Calculations on cubic CaSiO3 perovskite (Pm-3m) (-1.5% uniaxial strain along [001]) with GGA-PBEsol yield a computed E_gap of 4.0 eV.
With optB88-vdW, we obtain for tetragonal Pd₈TeS (P4̄) (+3% [110]/[001] shear strain) a density of states within about 0.2 eV of the Fermi energy of 0.487 states/eV per atom.
With SOGGA11, we obtain for hexagonal MgZrS₂ (P6₃/mmc) a single-crystal elastic constant C33 of 197.1 GPa, a single-crystal elastic constant C44 of 69.25 GPa, a ν (Hill average) of 0.244, a longitudinal wave speed c_L in a polycrystal of 6.625 km/s, a transverse sound velocity v_t of the polycrystalline aggregate of 3.856 km/s and a Θ_D (elastic) of 489.4 K.
With r²SCAN, we obtain for tetragonal Pd₅CuAg₄ (P4/mmm) a density of states within about 0.2 eV of the Fermi energy of 0.448 states/eV per atom.
Calculations on tetragonal Cs₂Lu₂Bi₂S (I4/mmm) (+2.4% [100] uniaxial strain) with r²SCAN yield a density of states within about 0.2 eV of the Fermi energy of 0.242 states/eV per atom, an E_strain of 4.823 meV/atom and a tension-positive uniaxial stress of 1.778 GPa.
With r²SCAN, we obtain for monoclinic iron monostannide (FeSn) (C2/m) (antiferromagnetic order between adjacent (010) planes) (remark: doubtful: it includes the strain energy of another functional's geometry) an energy relative to the ferromagnetically initialized state of 30.07 meV per Fe atom.
Calculations on orthorhombic Pd₃Pt₉Al₄ (Amm2) with r²SCAN yield a computed E_gap of 0.0 eV.
With r²SCAN, we obtain for Mg2Ir2Ga3 (C2/m) (-1.2% biaxial strain in the (001) plane) a longest center-to-vertex distance in the Mg coordination polyhedron of 3.297 angstrom and a (001) out-of-plane strain of 1.234 %.
Calculations on rhombohedral ScCsSe₂ (R3̄m) with PET-OMat-S (machine-learned potential) yield a lowest q = 0 optical phonon frequency ν_opt (minus sign if imaginary) of 57.12 cm^-1.
Calculations on orthorhombic Ga₅NAs₄ (Imm2) with r²SCAN yield a formation energy from the elements of -0.4 eV/atom.
Calculations on monoclinic Y₄Hf₃Zr₃O₁₈ (Cm) (7.5 GPa) with DD-r²SCANH yield a computed E_gap of 5.3 eV.
With GGA-PBEsol, we obtain for cubic hafnium oxysulfide (HfOS) (P2₁3) (+1.5% [001] uniaxial strain) (remark: without LO-TO splitting) a top zone-centre optical mode of 596 cm^-1.
With vdW-DF-cx, we obtain for rhombohedral Rb₄HgP₂ (R3̄m) a directionally averaged hole effective mass (harmonic mean) of 1.588 m_0, a Hill shear modulus of 7.17 GPa, an aggregate Young's modulus Y (VRH) of 19.26 GPa, a single-crystal elastic constant C11 of 32.96 GPa and a single-crystal elastic constant C12 of 17.44 GPa.
When C4H8N3O4P (P1) is measured, the volume is 9.61 Å³/atom (293 K, diffraction). With r²SCAN+D3(BJ), we obtain for triclinic C₄H₈N₃O₄P (P1) a volume of 9 Å^3/atom.
With GGA-PBEsol, we obtain for Mg2TiSiN4 (Pm) a volume of 11 Å^3/atom.
With MACE-MPA-0 (machine-learned potential), we obtain for BaTi2AlO6 (Cm) (+2% uniaxial strain along [001], other dimensions held) an E_strain of 4.380 meV/atom and a tension-positive uniaxial stress of 5.970 GPa.
In the lab, unstrained Ga0.25Al0.75As (alloy, F-43m) shows a band gap of 2.0 eV (300 K, indirect, Schottky barrier photoresponse). Calculations on rhombohedral GaAl₃As₄ (R3m) ((0001)-plane biaxial strain: -3%, cell clamped out of plane) with HSEsol yield a computed E_gap of 1.7 eV.
With GGA-PBEsol, we obtain for triclinic NaC₉H₇O₇ (P1̄) (-0.5% [001] uniaxial strain) (remark: doubtful) a directionally averaged hole effective mass (harmonic mean) of 2.576 m_0.
Experimentally, Cd0.5Zn0.5S0.5Se0.5 (wurtzite, P63mc) has a band gap of 2.45 eV (film, 300 K, optical transmission). With HSE, we obtain for hexagonal CdZnSSe (P6₃mc) (-2% biaxial strain parallel to (101̄0)) a computed E_gap of 2.3 eV.
With MACE-MPA-0 (machine-learned potential), we obtain for Mg3Cu2In2 (R-3m) a volume of 20 Å^3/atom.
Calculations on cubic Al₂Ga₂PAs₃ (F4̄3m) with HSE yield a computed E_gap of 2.0 eV.
Calculations on trigonal WMo₂Si₂C₅ (P3m1) with SevenNet-l3i5 (machine-learned potential) yield a formation energy from the elements of 0.3 eV/atom.
Calculations on Sr6Ca6SnSi5 (P-6) (+0.75% biaxial strain in the (0001) plane) with r²SCAN yield a (0001) out-of-plane strain of -0.442 %.
Measurements on AlAs (F-43m) find a volume of 22.67 Å³/atom (diffraction). Calculations on WZ aluminium arsenide with rSCAN yield a volume of 23 Å^3/atom.